Computed values

We ran SevenNet-0 (machine-learned potential) on CdZnO₂ (cadmium zinc oxide) in P3m1, no. 156 and found that its volume per atom is 15 Å³ per atom.
We ran GGA-PBEsol on Ga4P2SbAs in Pm (2 + 2 superlattice) and found that its volume per atom is 23 Å³ per atom.
When CdZnS2 in P3m1 is calculated with DFT-LDA, the volume per atom is 21 Å³ per atom.
We ran r²SCAN on Hf₄Pt₂AlGa intermetallic in Pmmm, no. 47 (superlattice, 1/1 stacking) and found that its volume per atom is 18 Å³ per atom.
We ran Stillinger-Weber (force field) on Zn₄S₂TeSe in P-4m2, no. 115 (superlattice, 2/2 stacking) and found that its volume per atom is 23 Å³ per atom.
When zincblende aluminium arsenide is calculated with GGA-PBE, the volume per atom is 24 Å³ per atom. As measured, it has a volume of 22.67 Å³/atom (diffraction).
We ran SevenNet-l3i5 (machine-learned potential) on Sn4TeSSe2 in P4/mmm (3 + 3 superlattice) and found that its volume per atom is 28 Å³ per atom.
When orthorhombic SiS2 in Ibam is calculated with PBEsol+D3(BJ) (remark: doubtful: it relaxed to a cell whose proportions differ from the given one's by over 8%), the volume per atom is 22 Å³ per atom. In the lab, SiS2 (Ibam) shows a volume of 24.65 Å³/atom (diffraction).
When La₂Pt₄AlGeSi₂ in P4mm, no. 99 (superlattice, 1/1 stacking) is calculated with GGA-PBE, the volume per atom is 19 Å³ per atom.
We ran SevenNet-l3i5 (machine-learned potential) on Ta2NbVC4 in P-6m2 (1 + 1 superlattice) and found that its volume per atom is 11 Å³ per atom.
When silver aluminum ditelluride in P3m1, no. 156 is calculated with GGA-PBEsol, the volume per atom is 30 Å³ per atom. In the lab, AgAlTe2 (I-42d) shows a volume of 29.31 Å³/atom (diffraction).
We ran SevenNet-l3i5 (machine-learned potential) on Ga2AlBN2As2 in Pm (1 + 1 superlattice) and found that its volume per atom is 15 Å³ per atom.
When Sn2Ge2SSe2Te in Pm (4 + 4 superlattice) is calculated with DFT-LDA, the volume per atom is 24 Å³ per atom.
We ran GGA-PBE on ZrNbCN in Pmm2, no. 25 (superlattice, 2/2 stacking) and found that its volume per atom is 12 Å³ per atom.
When Mo₂TeSSe₂ in R3m, no. 160 (superlattice, 1/1 stacking) is calculated with optB88-vdW, the volume per atom is 22 Å³ per atom.
When Cu3Au-type Ni₃Pt is calculated with PET-OMat-S (machine-learned potential), the volume per atom is 12 Å³ per atom.
We ran GGA-PBEsol on omeiite (OsAs2) in Pnnm and found that its volume per atom is 17 Å³ per atom. When it is measured, the volume is 16.66 Å³/atom (298 K, diffraction).
We ran DFT-LDA on tungsten digermanide in I4/mmm, no. 139 and found that its volume per atom is 15 Å³ per atom.
We ran GGA-PBEsol on TaNb₃BiAsP₂ in Pmm2, no. 25 (superlattice, 1/1 stacking) and found that its volume per atom is 18 Å³ per atom.
We ran GGA-PBEsol on BaSrZrTiO₆ in Pm, no. 6 (superlattice, 1/1 stacking) and found that its volume per atom is 13 Å³ per atom.
We ran MACE-MPA-0 (machine-learned potential) on Hf₂GeSiO₈ in I-4, no. 82 and found that its volume per atom is 10 Å³ per atom.
When Ba₂Cd₂BiAsF₂ in P4mm, no. 99 (superlattice, 1/1 stacking) is calculated with GGA-PBE, the volume per atom is 26 Å³ per atom.
We ran GGA-PBEsol on CoNi₂Cu intermetallic in P3m1, no. 156 and found that its volume per atom is 11 Å³ per atom.
When Ni7Sn4 in P-6m2 is calculated with GGA-PBE, the volume per atom is 15 Å³ per atom.